Pt9CrTi2 in P4/mmm, tetragonal by r2SCAN meta-GGA -> volume per atom 15.0 Å3/atom
TbAgAs2 in Pnma by r2SCAN meta-GGA -> volume per atom 20.7 Å3/atom
Ca2LiGe3 in Pnnm, orthorhombic by r2SCAN meta-GGA -> volume per atom 22.3 Å3/atom; vs lab value: volume 22.54 Å³/atom (diffraction)
MnPd3Ga in C2/c by r2SCAN meta-GGA -> volume per atom 14.7 Å3/atom
Pd14VHf in P4/mmm, tetragonal by r2SCAN meta-GGA -> volume per atom 15.1 Å3/atom
C16H13NO5 in P-1 by r2SCAN+rVV10 -> volume per atom 9.2 Å3/atom
Sn2Co2Hf in Pmmn, orthorhombic by r2SCAN meta-GGA -> volume per atom 17.4 Å3/atom
NpTl2O4 in I4/mmm, tetragonal by r2SCAN meta-GGA -> volume per atom 18.6 Å3/atom